Simulation summary

cubic MgTe in No. 225
functional: r2SCAN+rVV10
E_hull: 36 meV per atom
cohesive energy (E_coh): 3.15 eV/atom
volumetric mass density: 4.85 g/cm³
heat of formation with spin-orbit effects included: -0.984 eV/atom
experiment: MgTe (phase not stated): cohesive energy 132 kcal/mol (four-coordinate structure), formation enthalpy -50 kcal/mol (298 K); MgTe (wurtzite, P63mc): density 3.86 g/cm³ (calculated (X-ray) density)

tetragonal Pd7Ta in No. 139
functional: r2SCAN meta-GGA
heat of formation: -0.33 eV/atom

tetragonal Zn2Au2Y in No. 139
functional: r2SCAN meta-GGA
average partial charge on yttrium by Bader partitioning: 1.85 e
average partial charge on gold by Bader partitioning: -1.26 e
average partial charge on zinc by Bader partitioning: 0.33 e

rhombohedral SnAs2Te4 in No. 166
functional: r2SCAN+rVV10
V/N: 29.1 Å^3/atom

SrIrIn3 in Imma
functional: r2SCAN meta-GGA
CIELAB lightness: 75
a* (CIELAB colour): 3
CIELAB b* (+ yellow, − blue): -1
C* value in CIELAB color space: 3

orthorhombic CoAc2Si3 in No. 69
functional: r2SCAN meta-GGA
Ac 6d orbital occupancy per atom: 2.2
band center ε_6d − E_F of occupied Ac states: -2.72 eV
Ac 5f orbital occupancy per atom: 0.4
band center ε_5f − E_F of occupied Ac states: -2.98 eV
Co 3d orbital occupancy per atom: 7.8
band center ε_3d − E_F of occupied Co states: -1.88 eV

YMnFeO5 in Pbam
functional: r2SCAN+U
average partial charge on yttrium by Bader partitioning: 2.28 e
average partial charge on manganese by Bader partitioning: 2.01 e
average partial charge on iron by Bader partitioning: 1.89 e
average partial charge on oxygen by Bader partitioning: -1.24 e

orthorhombic InNi2Ca2 in No. 65
functional: r2SCAN meta-GGA
imaginary part of the dielectric constant due to interband transitions at 0.5 eV: 50
imaginary part of the dielectric constant due to interband transitions at 0.75 eV: 31
imaginary part of the dielectric constant due to interband transitions at 1 eV: 27
imaginary part of the dielectric constant due to interband transitions at 1.25 eV: 21
imaginary part of the dielectric constant due to interband transitions at 1.5 eV: 19
imaginary part of the dielectric constant due to interband transitions at 2 eV: 15

Sr2CaMoO6 in Pmmn
functional: HSE06 hybrid DFT
calculated band gap: 3.40 eV
experiment: Sr2CaMoO6 (P21/c): optical gap 2.7 eV (at room temperature, from the onset of optical absorption)

rhombohedral Ga2ZnMg4 in No. 166
functional: r2SCAN meta-GGA
ρλ product along the least favorable axis: 12.9 ×10⁻¹⁶ Ω m²

rhombohedral C19H9F6O3P in No. 167
functional: r2SCAN+rVV10
m*_DOS (electrons): 4.4 mₑ
effective conduction band density of states (300 K): 2.3e+20 per cm³
energy distance from the lowest conduction band to the next: 0.05 eV
hole effective mass: 3.1 mₑ
valence-band density-of-states effective mass: 6.0 mₑ
effective density of states for holes at T = 300 K: 3.6e+20 per cm³

Y6AuTe5 in C2/m
functional: r2SCAN+rVV10
calculated E_g^SOC: 0.00 eV